Simulation summary

- Ag<sub>2</sub>CdSnSTe<sub>3</sub> (space group No. 8), -1% uniaxial deformation along [010]: DFT (PBEsol) average volume per atom 30.2 A^3/atom
- infinite-layer barium cuprate: PBEsol+D4 average volume per atom 14.5 A^3/atom
- TaNbCo<sub>4</sub>Al<sub>6</sub> (space group No. 139): MACE-MPA-0 (machine-learned potential) average volume per atom 13.2 A^3/atom
- ordered Ba<sub>0.25</sub>Sr<sub>0.75</sub>Te (space group No. 221): r2SCAN meta-GGA average volume per atom 39.5 A^3/atom
- FeCo<sub>2</sub>Ge (space group No. 123): DFT (PBEsol) average volume per atom 11.3 A^3/atom
- ScTi<sub>2</sub>Si<sub>2</sub> (space group No. 127): r2SCAN meta-GGA average volume per atom 16.2 A^3/atom
- Cd<sub>2</sub>HgZnS<sub>4</sub> (space group No. 38): PET-OMAD-S (machine-learned potential) average volume per atom 23.4 A^3/atom
- Zr2TaSe4Te2 (space group C2/m): r²SCAN+D3(BJ) average volume per atom 26.4 A^3/atom
- K<sub>5</sub>AuO<sub>2</sub>Te (space group No. 123): PET-OMAD-S (machine-learned potential) average volume per atom 29.0 A^3/atom
- ZrCu2Ni2Ga (space group Imm2), -1% biaxial strain in the (001) plane: PET-OMat-S (machine-learned potential) average volume per atom 13.4 A^3/atom
- inverse perovskite Ca<sub>3</sub>SnO: rev-vdW-DF2 average volume per atom 22.4 A^3/atom; vs lab value: volume 22.59 Å³/atom (diffraction)
- ordered W<sub>0.5</sub>Mo<sub>0.5</sub>Rh<sub>3</sub> (space group No. 187): r2SCAN meta-GGA average volume per atom 14.0 A^3/atom
- Nb3Te4 (space group P63/m): vdW-DF-cx average volume per atom 25.4 A^3/atom; vs lab value: volume 25.69 Å³/atom (diffraction)
- ordered Sr<sub>0.5</sub>Ca<sub>0.5</sub>O (space group No. 141): PET-OMat-S+D3(BJ) (machine-learned potential) average volume per atom 15.5 A^3/atom
- MgCu<sub>2</sub>ZnGa<sub>2</sub> (space group No. 164): DFT (PBEsol) average volume per atom 14.7 A^3/atom
- titanium(IV) oxide-B: vdW-DF-cx average volume per atom 11.9 A^3/atom; vs lab value: TiO2 (P42/mnm): volume 10.39 Å³/atom (300 K, diffraction)
- CeY<sub>3</sub>Ag<sub>2</sub> (space group No. 123): DFT-LDA average volume per atom 23.8 A^3/atom
- Ag<sub>2</sub>In (space group No. 15): PET-OMat-S (machine-learned potential) average volume per atom 19.6 A^3/atom
- tetragonal BaO2 (space group I4/mmm): HSE06 hybrid DFT average volume per atom 16.5 A^3/atom; vs lab value: volume 16.52 Å³/atom (diffraction)
- In<sub>3</sub>Ga<sub>2</sub>P<sub>4</sub>Sb (space group No. 8): PET-OMAD-S (machine-learned potential) average volume per atom 24.8 A^3/atom
- CaNiSi<sub>2</sub> (space group No. 194): DFT (PBEsol) average volume per atom 16.8 A^3/atom
- Sr2P2O7 (space group C2/m): MACE-MPA-0 (machine-learned potential) average volume per atom 15.2 A^3/atom; vs lab value: Sr2P2O7 (Pna21): volume 14.42 Å³/atom (diffraction)
- MgO2 (space group Pa-3), -1.5% biaxial strain in the (001) plane: SevenNet-0 (machine-learned potential) average volume per atom 9.6 A^3/atom
- TaVGe<sub>2</sub>Si<sub>2</sub> (space group No. 38): r²SCAN+SOC average volume per atom 14.5 A^3/atom